crystal	space group	experimental value	method	result
C2H12F4N2O2V	P21	-	r2SCAN+U+rVV10	total magnetic moment per atom 0.0 μ_B/atom
orthorhombic O3PbZr	Imma	O3PbZr (Pbam): bulk modulus = 102 GPa	r2SCAN	first-order pressure coefficient of the electronic gap -10.5 meV/GPa; calculated change in band gap per unit volumetric strain 1.71 eV; calculated slope of the minimum direct gap vs. ln(V/V_0) 1.45 eV; inverse volume compressibility 163 GPa
tetragonal La3N4P2Ta2	I4/mmm	-	r2SCAN	VLT (10 nm film) 33 %; spectral width of the indefinite-permittivity range 0.41 eV; average interband ε₂ between 800 and 2500 nm 2.1
orthorhombic C6H4F3N	P2_12_12_1	-	r2SCAN+rVV10	m*_DOS (electrons) 2.1 mₑ; effective DOS N_c (T = 300 K) 7.4e+19 cm^-3; energy distance from the lowest conduction band to the next 0.00 eV; hole effective mass 9.7 mₑ; hole DOS effective mass 11 mₑ; valence band effective density of states N_v at room temperature 8.6e+20 cm^-3
Sr2Pd3AuBi4	P-4m2	-	r2SCAN+rVV10	ε′(633 nm) -3.6; imaginary permittivity ε″ at 633 nm 10
monoclinic Cl2I2K2Sn	C2/m	-	r2SCAN+rVV10	volume per atom 37 A^3/atom
orthorhombic AuMn5Ti6	Immm	-	r2SCAN	average Bader charge of Ti 1.09 e; average Bader charge of Mn -0.91 e; average Bader charge of Au -1.95 e
rhombohedral GaNiSr2Zn6	R-3m	-	r2SCAN	interband ε_2 at 0.5 eV 91; interband ε_2 at 0.75 eV 53; interband ε_2 at 1 eV 41; interband ε_2 at 1.25 eV 30; interband ε_2 at 1.5 eV 27; interband ε_2 at 2 eV 18
rhombohedral As3Na2O24P3Zr4	R32	-	r2SCAN	As quadrupolar coupling constant C_Q (absolute value) 9.33 MHz; maximum arsenic nuclear quadrupole resonance (NQR) frequency 4.87 MHz; electric field gradient (EFG) V_zz at phosphorus nuclei 0.67 ×10²¹ V/m²; phosphorus electric field gradient (EFG) asymmetry parameter 0.19
trigonal F6MgPd	P-31c	-	r2SCAN	energy spacing of the two uppermost valence bands 0.06 eV
rhombohedral AgCuNi2Sc4	R-3m	-	r2SCAN	electric field gradient (EFG) V_zz at nickel nuclei -0.07 ×10²¹ V/m²; nickel electric field gradient (EFG) asymmetry parameter 0.00; Ni quadrupolar coupling constant C_Q (absolute value) 0.292 MHz; maximum nickel nuclear quadrupole resonance (NQR) frequency 0.146 MHz; electric field gradient (EFG) V_zz at copper nuclei 0.71 ×10²¹ V/m²; copper electric field gradient (EFG) asymmetry parameter 0.00
orthorhombic InMg3Sn2	Cmmm	-	r2SCAN	first-neighbor distance r(Mg–Sn) 3.13 Å; first-neighbor distance r(Mg–In) 3.17 Å
NiPd3	I4/mmm	-	r2SCAN	average Bader charge of Ni 0.36 e; average Bader charge of Pd -0.12 e
orthorhombic perovskite CaCoO3	Pnma	-	HSE06	electron band mass 0.69 mₑ
K3Y3SnS8	R-3m	-	r2SCAN+rVV10 shifted to the HSE06 gap	calculated E_onset − E_g 0.16 eV; energy at which direct absorption first reaches 10 per micrometre 3.41 eV; coefficient of direct absorption for 589 nm light 1.5 per μm; photovoltaic efficiency limit of a 0.5 μm film from direct optical transitions 21.9 %
MgF2	Pa-3	MgF2 (P42/mnm): refractive index = 1.39 (at 500 nm, wavelength approximate); MgF2 (rutile, P42/mnm): electronic permittivity = 1.9	r2SCAN shifted to the HSE06 gap	long-wavelength refractive index 1.40; electronic part of the relative permittivity (ε_el) 1.97; refractive index at 589 nm 1.41; Abbe value 130; energy at which direct absorption first reaches 1 per micrometre 9.40 eV; calculated E_onset − E_g 0.01 eV
Ni4RhZn5	P4/mmm	-	r2SCAN	reflectivity (450 nm) 47 %; reflectivity (550 nm) 56 %; reflectivity (633 nm) 60 %; reflectivity (650 nm) 61 %
hexagonal N2PtTi3	P6_3/mmc	-	r2SCAN	ΔE_f -1.6 eV atom⁻¹
tetragonal SbSn4Te3	I4/mmm	-	r2SCAN+rVV10	average Bader charge of Sn 0.60 e; average Bader charge of Sb -0.45 e; average Bader charge of Te -0.65 e
monoclinic LiNaO3Rh	C2/m	-	HSE06	calculated smallest direct gap 1.20 eV
tetragonal BeSe4SnTl2	I-4	-	r2SCAN+rVV10	electric field gradient (EFG) V_zz at selenium nuclei 28.2 ×10²¹ V/m²; selenium electric field gradient (EFG) asymmetry parameter 0.26
Ba3GdInS6	R-3c	volume = 26.42 Å³/atom (153 K, diffraction)	r2SCAN+rVV10	volume per atom 27 A^3/atom
α-BN6P3	-	-	r2SCAN	electric field gradient (EFG) V_zz at boron nuclei -0.25 ×10²¹ V/m²; boron electric field gradient (EFG) asymmetry parameter 0.31; B quadrupolar coupling constant C_Q (absolute value) 0.242 MHz; maximum boron nuclear quadrupole resonance (NQR) frequency 0.123 MHz
Ca2CuGe3	Pmm2	-	r2SCAN	ε′(633 nm) 14; imaginary permittivity ε″ at 633 nm 16